Compound  Space group  System  Theory  Remark  Result  observed
TaNbC  P3m1  -  DFT-LDA  -  electronic DOS in a window of about ±0.2 eV centered on the Fermi energy 0.331 states/eV per atom  -
nickel monoboride  Cmcm  at 3 GPa  DFT-LDA  -  theoretical band-gap energy 0.00 eV  NiB (Cmcm) at ambient pressure: band gap 0 eV (metallic, no gap)
KO₃Br  R3m  +1.2% biaxial strain in the (0001) plane  r2SCAN meta-GGA  -  theoretical minimum direct band gap 4.117 eV  -
InAlN2  P3m1  -  GGA-PBEsol  -  min. optical phonon freq. at Γ (imag. as negative) 142.6 1/cm; mean phonon thermal conductivity κph at a temperature of 300 K 87.80 W m-1 K-1; lattice thermal conductivity perpendicular to the c axis at room temperature 95.36 W m-1 K-1; κL,c(300 K) 72.68 W m-1 K-1; mean phonon thermal conductivity κph at room temperature, excluding phonon-isotope scattering 88.71 W m-1 K-1  -
ZrTiN  P4/nmm  -  SevenNet-l3i5 (machine-learned potential)  -  E_form -1.20 eV atom⁻¹  -
rutile-type silicon dioxide  -  at 2.5 GPa  PBE0@PBE  -  theoretical minimum direct band gap 8.400 eV  SiO2 (P42/mnm) at ambient pressure: optical gap 8.75 eV (single crystal, 290 K, optical absorption threshold)
ordered ZnS₀.₅Se₀.₅  P4̄m2  -  PET-OMAD-S+D3(BJ) (machine-learned potential)  -  cell volume per atom 20.1 Å3/atom  -
antifluorite Na2Se  Fm-3m  -  HSE06@PBE  -  theoretical band-gap energy 2.93 eV  -
GaBP₂  P4̄m2  -  LAK  -  cell volume per atom 16.1 Å3/atom  -
HfWN₂  P6̄m2  -  GGA-PBEsol  -  bulk modulus 320 GPa  -
HgZnAs  F4̄3m  -  WC  -  electronic DOS in a window of about ±0.2 eV centered on the Fermi energy 0.584 states/eV per atom; average band velocity magnitude at EF 7.157 10⁵ m/s  -
ordered Ta₀.₅Nb₀.₅P  P6̄m2  -  GGA-PBEsol  -  bulk modulus 208 GPa  -
LuIn₃  Pm3̄m  -  optB86b-vdW  -  cell volume per atom 23.7 Å3/atom  volume 23.59 Å³/atom (diffraction)
ordered Cd₀.₅Zn₀.₅Se  P4̄m2  -  PBEsol0  -  theoretical band-gap energy 2.42 eV  Cd0.5Zn0.5Se (alloy, F-43m): band gap 2.1 eV (experimental value quoted from Adachi's 2009 compilation)
TiSiC2  P-4m2  -  GGA-PBEsol  -  cell volume per atom 11.6 Å3/atom  -
ordered AlAs₀.₅P₀.₅  P4̄m2  4 + 4 superlattice  PET-OMAD-S (machine-learned potential)  -  cell volume per atom 21.6 Å3/atom  -
cadmium(II) telluride  Cmc2₁  -  PET-OMAD-S (machine-learned potential)  -  bulk modulus 40 GPa  CdTe (zincblende, F-43m): bulk modulus 42 GPa
rutile germanium oxide  -  +1.5% biaxial strain in the (001) plane  rigid-ion Morse (force field)  -  cell volume per atom 9.6 Å3/atom  unstrained GeO2 (P42/mnm): volume 9.23 Å³/atom (diffraction)
hafnium diphosphide  P6/mmm  -  MACE-MPA-0 (machine-learned potential)  without LO-TO splitting  maximum zone-center phonon frequency (no LO-TO splitting) 273 1/cm  -
zinc-blende aluminium arsenide  -  -2.4% uniaxial strain along [110]  r2SCAN meta-GGA  -  CBM effective mass 0.32 m_0  unstrained AlAs (F-43m): electron mass 0.71 m_e (low temperature)
antifluorite lithium sulphide  Fm3̄m  -  revPBE  -  theoretical band-gap energy 3.60 eV  -
scheelite-type potassium tetraoxotechnetate(VII)  -  -  GGA-PBEsol  -  theoretical minimum direct band gap 3.434 eV  -
half-Heusler LiCdN  F4̄3m  -  DFT-LDA  -  polycrystalline longitudinal sound velocity 4.982 km/s; polycrystalline shear wave velocity 2.297 km/s; Debye characteristic temperature from elastic data 336.1 K  -
δ-Al₃Ni₂  -  -  GGA-PBEsol  -  ρλ figure of merit for c-axis transport 18.75 10⁻¹⁶ Ω m²  -